Task: estimate the BLYP+D3(BJ) result for Cu2InGaO4 [P-6m2].
Answer: calculated minimum direct band gap 0.781 eV

Task: estimate the TPSS result for monoclinic CrVP8 [C2, no. 5].
Answer: DOS within ~0.2 eV of E_F 0.306 states/eV per atom

Q: What does DFT-PBEsol give for tetragonal copper(II) sulfide [P42/mmc, no. 131] (+3% uniaxial strain along [110])?
A: The DOS within ~0.2 eV of E_F is 0.376 states/eV per atom, the mean Fermi velocity ⟨v_F⟩ is 6.483 10⁵ m/s, the elastic strain energy is 0.132 meV atom⁻¹ and the uniaxial tensile stress (negative in compression) is 0.102 GPa.

Q: What does DFT-PBE give for tetragonal Co4RuSi10 [I4/mmm, no. 139]?
A: The cell volume per atom is 13.3 Å³ per atom.

Task: estimate the PBE+U result for Ba2TiMnO6 [Fm-3m] (remark: not the ground state; doubtful).
Answer: reciprocal of the direction-averaged inverse hole effective mass 1.075 m0

Q: What does SevenNet-0+D3(BJ) (machine-learned potential) give for 1T-SnSe2 [P-3m1] (+1.5% uniaxial strain along [1-100]) (remark: without LO-TO splitting)?
A: The highest-frequency Γ mode without LO–TO splitting is 194 cm-1.

Task: estimate the DFT-PBEsol result for magnesiocoulsonite (V2MgO4) (remark: not the ground state).
Answer: net spin moment 0.54 μB per atom

Q: What does DFT-PBEsol give for rhombohedral nickel oxide [R-3m, no. 166]?
A: The cell volume per atom is 8.7 Å³ per atom.
In experiments on NiO (Fm-3m), the volume is 9.12 Å³/atom (diffraction).

Q: What does DFT (r2SCAN) give for monoclinic LiYO2 [P21/c] (-1.2% uniaxial strain along [010])?
A: The calculated minimum direct band gap is 4.871 eV.

Q: What does DFT-PBEsol give for monoclinic CoIrSi2 [P21, no. 4] (+2% uniaxial strain along [100], other dimensions held)?
A: The elastic strain energy is 4.986 meV atom⁻¹ and the uniaxial tensile stress (negative in compression) is 6.571 GPa.

Task: estimate the DFT (r2SCAN) result for tetragonal ScSi2NbO8 [I-4m2, no. 119] (-2.4% biaxial strain in the (110) plane).
Answer: out-of-plane strain normal to (110) 2.737 %

Q: What does DFT-PBEsol give for NbN [Fm-3m]?
A: The DOS within ~0.2 eV of E_F is 0.433 states/eV per atom and the mean Fermi velocity ⟨v_F⟩ is 9.003 10⁵ m/s.

Task: estimate the rVV10 result for AuTlSeTe [P3m1] (at 2 GPa) (remark: doubtful).
Answer: DOS within ~0.2 eV of E_F 0.332 states/eV per atom

Task: estimate the DFT-PBEsol result for Pd3Ni3GeSi2 [Pm] (-1.5% uniaxial strain along [100]).
Answer: DOS within ~0.2 eV of E_F 0.249 states/eV per atom, elastic strain energy 1.040 meV atom⁻¹ and uniaxial tensile stress (negative in compression) -1.863 GPa

Task: estimate the DFT (LDA) result for tetragonal H4ScNF4 [I4/mcm, no. 140] (at 4 GPa).
Answer: effective mass of electrons 0.57 m0

Task: estimate the DFT (LDA) result for trigonal HgPbSSe [P3m1, no. 156].
Answer: reciprocal of the direction-averaged inverse hole effective mass 0.664 m0